{"compound": "monoclinic BiBO3", "space_group": "P21/c", "system": "start: r²SCAN", "method": "G0W0@r2SCAN", "least direct gap by G0W0 from r2SCAN [eV]": 5.15, "excess of the least direct gap over the band gap by G0W0 from r2SCAN [eV]": 0.01}
{"compound": "orthorhombic SbAsSe3", "space_group": "Pnma", "system": "start: r²SCAN", "method": "G0W0@r2SCAN", "least direct gap by G0W0 from r2SCAN [eV]": 1.03, "excess of the least direct gap over the band gap by G0W0 from r2SCAN [eV]": 0.05}
{"compound": "monoclinic AlNbO4", "space_group": "C2/m", "system": "start: r²SCAN", "method": "G0W0@r2SCAN", "least direct gap by G0W0 from r2SCAN [eV]": 6.28, "excess of the least direct gap over the band gap by G0W0 from r2SCAN [eV]": 0.22}
{"compound": "chalcopyrite LiInTe2", "system": "start: r²SCAN", "measured": "band gap = 1.5 eV (tetragonal, direct)", "method": "G0W0@r2SCAN", "least direct gap by G0W0 from r2SCAN [eV]": 2.72, "excess of the least direct gap over the band gap by G0W0 from r2SCAN [eV]": 0.00}
{"compound": "Ga2GeS", "space_group": "I-42d", "system": "start: r²SCAN", "method": "G0W0@r2SCAN", "least direct gap by G0W0 from r2SCAN [eV]": 1.80, "excess of the least direct gap over the band gap by G0W0 from r2SCAN [eV]": 0.00}
{"compound": "orthorhombic Ba2Ga6O11", "space_group": "Pnnm", "system": "start: r²SCAN", "method": "G0W0@r2SCAN", "least direct gap by G0W0 from r2SCAN [eV]": 5.40, "excess of the least direct gap over the band gap by G0W0 from r2SCAN [eV]": 0.11}
{"compound": "Zn2TiO4", "space_group": "Imma", "system": "start: r²SCAN", "measured": "Zn2TiO4 (cubic inverse spinel, Fd-3m): optical gap = 3.44 eV (direct Tauc plot, phase assigned within multiphase powder, diffuse reflectance Tauc plot)", "method": "G0W0@r2SCAN", "least direct gap by G0W0 from r2SCAN [eV]": 3.82, "excess of the least direct gap over the band gap by G0W0 from r2SCAN [eV]": 0.23}
{"compound": "B20 RuSi", "system": "start: r²SCAN", "measured": "band gap = 0.31 eV (activated resistivity)", "method": "G0W0@r2SCAN", "least direct gap by G0W0 from r2SCAN [eV]": 0.56, "excess of the least direct gap over the band gap by G0W0 from r2SCAN [eV]": 0.12}
{"compound": "triclinic ordered In0.5Ga1.5O3", "space_group": "P-1", "system": "start: r²SCAN", "measured": "In0.5Ga1.5O3 (alloy, monoclinic beta-Ga2O3 type (dominant), C2/m): band gap = 4.55 eV (film)", "method": "G0W0@r2SCAN", "least direct gap by G0W0 from r2SCAN [eV]": 4.41, "excess of the least direct gap over the band gap by G0W0 from r2SCAN [eV]": 0.03}
{"compound": "tetragonal Sm2O2Te", "space_group": "I4/mmm", "system": "start: r²SCAN", "method": "G0W0@r2SCAN", "remark": "4f levels left out", "least direct gap by G0W0 from r2SCAN [eV]": 3.67, "excess of the least direct gap over the band gap by G0W0 from r2SCAN [eV]": 0.90}
{"compound": "Si2ON2", "space_group": "Cmc21", "system": "start: r²SCAN", "method": "G0W0@r2SCAN", "least direct gap by G0W0 from r2SCAN [eV]": 7.60, "excess of the least direct gap over the band gap by G0W0 from r2SCAN [eV]": 0.00}
{"compound": "monoclinic CsHf2I9", "space_group": "P2/c", "method": "G0W0@r2SCAN", "least direct gap by G0W0 from r2SCAN [eV]": 3.79, "excess of the least direct gap over the band gap by G0W0 from r2SCAN [eV]": 0.09}
{"compound": "monoclinic Mg2CdSe3", "space_group": "Cc", "system": "start: r²SCAN", "method": "G0W0@r2SCAN", "least direct gap by G0W0 from r2SCAN [eV]": 3.55, "excess of the least direct gap over the band gap by G0W0 from r2SCAN [eV]": 0.00}
{"compound": "cubic Sc4C3", "space_group": "I-43d", "system": "start: r²SCAN", "method": "G0W0@r2SCAN", "least direct gap by G0W0 from r2SCAN [eV]": 1.04, "excess of the least direct gap over the band gap by G0W0 from r2SCAN [eV]": 0.00}
{"compound": "rhombohedral ordered Ba0.5Sr0.5O", "space_group": "R-3m", "system": "start: r²SCAN", "method": "G0W0@r2SCAN", "least direct gap by G0W0 from r2SCAN [eV]": 4.63, "excess of the least direct gap over the band gap by G0W0 from r2SCAN [eV]": 0.00}
{"compound": "CaSn(BO3)2", "space_group": "R-3", "system": "start: r²SCAN", "method": "G0W0@r2SCAN", "least direct gap by G0W0 from r2SCAN [eV]": 7.38, "excess of the least direct gap over the band gap by G0W0 from r2SCAN [eV]": 0.35}